crystal & space group & system & expt. & method & remark & result \\
\hline
CaReSbBi & I4/mmm & - & - & DFT-PBE & - & lowest optical phonon at the zone centre (negative if imaginary) -98.43 cm⁻¹ \\
InP3O9 & Cc & (001)-plane biaxial strain: +0.8% & unstrained InP3O9 (Cc): volume 13.12 Å³/atom (diffraction) & DFT-PBE & - & volume 14 Å³/atom \\
L12 Fe3Pt & - & - & volume 14.49 Å³/atom (diffraction) & DFT-PBE & - & volume 13 Å³/atom \\
NaBaMnF6 & Cc & - & - & DFT-r2SCAN & - & net moment 0.4 μB/atom \\
barium lead zirconium oxide (BaPbZr2O6) & Pmm2 & - & - & DFT-PBEsol & doubtful: it includes the strain energy of another functional's geometry & energy of formation -2.9 eV/atom \\
calcium titanium manganese oxide (Ca2TiMnO6) & P4/mmm & - & - & WC & not the ground state; doubtful & density of states within about 0.2 eV of the Fermi level 0.073 states/eV per atom; spin polarisation near the Fermi level 86.97 % \\
HfSnS2Se2 & P3m1 & - & - & PBE+D3(BJ) & - & volume 24 Å³/atom \\
scandium gallium nitride (ScGaN2) & P-4m2 & +1.5% [100] uniaxial strain & - & DFT-PBEsol & - & lattice constant c 4.627 Å; density 4.600 g/cm³; mean distance to the nearest neighbour 2.007 Å; shortest distance from Sc to its first shell of neighbours 2.071 Å; longest distance from Sc to its first shell of neighbours 2.077 Å; mean transverse strain -0.461 % \\
wurtzite SiC & - & - & band gap 3.2 eV (2H) & DFT-HSE06 & - & computed band gap 3.3 eV \\
intermetallic Nb3MoCo8 & P-4m2 & - & - & DFT-PBE & - & volume 13 Å³/atom \\
zinc tin nitride (ZnSnN2) & R3m & - & - & PBE+D3(BJ) & - & volume 14 Å³/atom \\
W3RuN4 & P3m1 & - & - & DFT-PBE & - & density 12.48 g/cm³; mean distance to the nearest neighbour 2.007 Å; lattice constant a 2.919 Å; lattice constant c 12.77 Å; mean distance from the Ru site to its 4 nearest neighbours 1.996 Å \\
Cs3BrI2 & C2/m & - & - & DFT-PBEsol & - & lattice constant a 18.80 Å; lattice constant b 6.261 Å; lattice constant c 10.86 Å; density 4.662 g/cm³; mean distance to the nearest neighbour 3.773 Å; β of the conventional cell 125.2 ° \\
tungsten titanium nitride (WTiN) & Pmn21 & - & - & DFT (LDA) & doubtful: it includes the strain energy of another functional's geometry & energy of formation -1.3 eV/atom \\
cadmium zinc sulfide (CdZn4S5) & R3m & +1% [0001] uniaxial strain & - & DFT-PBEsol & - & volume 20 Å³/atom \\
Ti2SiGe & Pmmm & (001)-plane biaxial strain: -0.5% & - & DFT-PBE & - & volume 15 Å³/atom \\
PbSiP2 & P3m1 & - & - & optB88-vdW & doubtful: the gap is so narrow that the bands may be crossed or inverted & computed band gap 0.1 eV \\
cobalt aluminum germanide (Co4AlGe) & P-6m2 & - & - & DFT-PBE & - & density of states within about 0.2 eV of the Fermi level 1.604 states/eV per atom; spin polarisation near the Fermi level -63.30 %; largest spin moment on one atom 1.058 μB \\
ilmenite-type MgSiO3 & - & +1% [0001] uniaxial strain & unstrained MgSiO3 (R-3): highest zone-centre phonon 802 cm⁻¹ (powder, 293 K, Raman spectroscopy) & r²SCAN+rVV10 & without LO-TO splitting & top optical phonon 795 cm-1 \\
V3PtSi4 & Pm & - & - & PET-OMat-S (machine-learned potential) & - & volume 14 Å³/atom \\
Ti2MoGeSi5 & Cm & using the MoW2GeSi5 cell parameters & - & DFT-PBEsol & - & mean distance to the nearest neighbour 2.594 Å; mean distance from the Ti site to its 10 nearest neighbours 2.631 Å \\
potassium antimonide (KSb2) & C2/m & - & - & DFT-r2SCAN & - & mean distance from the K site to its 11 nearest neighbours 3.896 Å \\
strontium lead titanium oxide (SrPbTi2O6) & Imm2 & uniaxial ε_[001] = +3%, ε_⊥ = 0 & - & DFT-PBE & - & mean electron mass 0.95 m_e \\
titanium ruthenium oxide (TiRuO4) & Cmmm & - & - & RPBE & - & density of states within about 0.2 eV of the Fermi level 0.539 states/eV per atom; spin polarisation near the Fermi level -40.78 %; largest spin moment on one atom 1.075 μB \\
ZrMoO6 & Pmm2 & -1% biaxial strain in the (100) plane & - & RPBE & - & density of states within about 0.2 eV of the Fermi level 0.966 states/eV per atom \\
zirconium molybdenum platinum silicide (ZrMoPt4Si6) & Pm & -1.5% [001] uniaxial strain & - & DFT-PBEsol & - & lattice constant a 5.514 Å; lattice constant b 3.576 Å; lattice constant c 9.213 Å; density 10.38 g/cm³; mean distance to the nearest neighbour 2.453 Å; shortest distance from Si to its first shell of neighbours 2.404 Å \\
CsCl-type AuZn & - & - & - & DFT (LDA) & - & density of states within about 0.2 eV of the Fermi level 0.233 states/eV per atom; mean Fermi velocity 15.27 10⁵ m/s \\
PtCoOSe & R3m & - & - & optB86b-vdW & - & mean Fermi velocity 2.847 10⁵ m/s \\
GeSiSb2Cl2 & Pmm2 & using the GeSiAs2Cl2 cell parameters & - & r²SCAN+D3(BJ) & doubtful & density of states within about 0.2 eV of the Fermi level 0.402 states/eV per atom \\
VPbS2 & P63/mmc & -3% biaxial strain in the (11-20) plane & - & rev-vdW-DF2 & - & volume 20 Å³/atom \\
Zn2Pb2As3P & R3m & - & - & DFT-PBE & - & computed band gap 0.0 eV \\
AuPTe2O8 & P2 & - & - & DFT (LDA) & doubtful & hole mass (harmonic mean over directions) 1.403 m_e \\